First-principles data

tetragonal Sc₆MgAl₂ (P4₂/mnm) by r²SCAN -> mean Bader basin volume (Sc) 16.9 Å³, mean Bader basin volume (Mg) 18.3 Å³, mean Bader basin volume (Al) 37.8 Å³
Y4SbAsTe2 (P2/m) by r2SCAN+rVV10 -> states at the Fermi level per eV per atom of its element (Te 5p) 0.085
monoclinic Rb₂HoBiS₄ (P2/m) by r2SCAN+rVV10 -> volume 27 Å³ per atom
hexagonal LaCo₃Si₂ (P6/mmm) by r²SCAN -> electrons per atom (filled shells, La 5d) 2.4, band centre from the Fermi level (filled shells, La 5d) -2.91 eV, electrons per atom (filled shells, La 4f) 0.2, band centre from the Fermi level (filled shells, La 4f) -1.86 eV, electrons per atom (filled shells, Co 3d) 8.0, band centre from the Fermi level (filled shells, Co 3d) -1.79 eV
LiVSeS (P63mc) by HSE -> calculated least direct gap 1.56 eV
Ta5Ga2Sn (I4/mcm) by r²SCAN -> states at Fermi level with spin-orbit coupling 0.46 per eV per atom
Li2MnF4 (P4322) by HSE -> calculated least direct gap 5.38 eV
monoclinic LiCaNpO₅ (C2/c) by r²SCAN -> energy above hull 59 meV/atom, cohesive energy 5.59 eV/atom, density 5.44 g/cm³, formation energy with spin-orbit coupling -2.858 eV/atom
orthorhombic Ba₆Bi₆O₁₇ (Immm) by r²SCAN -> electrons per atom (filled shells, Ba 5p) 5.9, band centre from the Fermi level (filled shells, Ba 5p) -13.05 eV, electrons per atom (filled shells, Bi 6s) 1.4, band centre from the Fermi level (filled shells, Bi 6s) -9.15 eV, electrons per atom (filled shells, Bi 6p) 1.3, band centre from the Fermi level (filled shells, Bi 6p) -5.09 eV
C10H10CaO8S2 (P-1) by r2SCAN+rVV10 -> electron effective mass 2.40 electron masses
hexagonal Zr₆PdSb₂ (P-62m) by r²SCAN -> states at the Fermi level per eV per atom of its element (Zr 4d) 0.86, states at the Fermi level per eV per atom of its element (Pd 4d) 0.16, states at the Fermi level per eV per atom of its element (Sb 5s) 0.007, states at the Fermi level per eV per atom of its element (Sb 5p) 0.066
Y5AuIn4 (P4/mmm) by r²SCAN -> calculated band gap with spin-orbit coupling 0.00 eV
HfO2 (C2/m) by HSE -> calculated least direct gap 6.57 eV, calculated band gap with spin-orbit coupling 6.18 eV, calculated least direct gap with spin-orbit coupling 6.57 eV; vs observed: HfO2 (monoclinic, P21/c): smallest direct gap = 5.61 eV (powder, 300 K, diffuse reflectance); HfO2 (phase not stated): band gap = 6.0 eV (gate oxide)
tetragonal La₄Mg₃Zn (P4/mmm) by r²SCAN -> resistivity times mean free path along worst axis 25.4 ×10⁻¹⁶ Ω m²
triclinic C₃₂H₂₀Cu₂Mo₄N₄O₁₇ (P-1) by r2SCAN+rVV10 -> electrons per atom (filled shells, N 2p) 3.6, band centre from the valence band top (filled shells, N 2p) -5.14 eV, electrons per atom (filled shells, H 1s) 0.7, band centre from the valence band top (filled shells, H 1s) -5.98 eV, electrons per atom (filled shells, Cu 3d) 9.2, band centre from the valence band top (filled shells, Cu 3d) -2.01 eV
tetragonal ZrIr₂ (I4₁/amd) by r²SCAN -> mean Bader charge (Zr) 1.76 e, mean Bader charge (Ir) -0.88 e